DFT results

Within r²SCAN, CrB-type HfAl is found to have a formation energy of -0.45 eV/atom. Measurements on it find a formation enthalpy of -79.79 kJ/mol, or -0.4135 eV/atom (direct synthesis calorimetry).
Within r²SCAN, Hf3CP (Cmcm) is found to have a formation energy of -1.13 eV/atom.